Calculations on CaMgS2 in Cmcm with PET-OMat-S (machine-learned potential) (remark: doubtful: the cell is unstable against strain in DFT) yield a B0 of 53 GPa.
Calculations on MgMnNi2C in P4/mmm with GGA-PBEsol (remark: not the ground state) yield a B0 of 186 GPa.
Calculations on monoclinic ordered CaSn₀.₅Ge₀.₅S₂ in No. 10 with SevenNet-l3i5 (machine-learned potential) yield a B0 of 52 GPa.
Calculations on Ba3SrC8 in C2 with GGA-PBEsol yield a B0 of 46 GPa.
With PET-MAD-S 1.6 (machine-learned potential), we obtain for monoclinic Li₂ThGeS₄ in No. 10 a B0 of 45 GPa.
With SevenNet-l3i5+D3(BJ) (machine-learned potential), we obtain for BaCa3O4 in P4/mmm a B0 of 90 GPa.
With GGA-PBEsol, we obtain for TaWVC3 in R3 a B0 of 333 GPa.
When AlN (wurtzite, P63mc) is measured, the bulk modulus is 207.9 GPa. Calculations on AlN in F-43m with r²SCAN yield a B0 of 213 GPa.
Calculations on orthorhombic VWCN in No. 38 with GGA-PBEsol yield a B0 of 373 GPa.
With GGA-PBEsol, we obtain for triclinic In₂Ga₄NP₄As in No. 1 a B0 of 83 GPa.
With PET-OMat-S (machine-learned potential), we obtain for tetragonal ZrTiPd in No. 107 a B0 of 123 GPa.
Calculations on monoclinic silver carbonate (pressure: 4 GPa) with r²SCAN yield a B0 of 94 GPa.
With GGA-PBEsol, we obtain for rhombohedral WAu₄ in No. 166 a B0 of 201 GPa.
With SevenNet-0 (machine-learned potential), we obtain for cubic LaCu₄In in No. 216 a B0 of 98 GPa.
With LDA, we obtain for orthorhombic SrCaHgF₆ in No. 44 a B0 of 101 GPa.
With PET-MAD-S 1.6 (machine-learned potential), we obtain for tetragonal CaTiPt₂Al in No. 119 a B0 of 105 GPa.
With HSE06, we obtain for cubic Li₃PTe₄ in No. 215 a B0 of 7 GPa.
Calculations on Y3InN in Pm-3m with GGA-PBEsol yield a B0 of 94 GPa.
With PET-MAD-S 1.6 (machine-learned potential), we obtain for orthorhombic NbZrW in No. 74 a B0 of 147 GPa.
Calculations on tetragonal Mn₂IrGe in No. 123 with GGA-PBEsol yield a B0 of 226 GPa.
With GGA-PBEsol, we obtain for cubic Pt₄Al₇Sn in No. 215 a B0 of 138 GPa.
With PET-OMat-S (machine-learned potential), we obtain for rhombohedral Ru₂CoCu in No. 166 a B0 of 206 GPa.
Calculations on AgGaP2S6 in C2 with HSE06+D3(BJ) yield a B0 of 39 GPa.
With GGA-PBEsol, we obtain for Ta2Cr3Mn in R-3m a B0 of 265 GPa.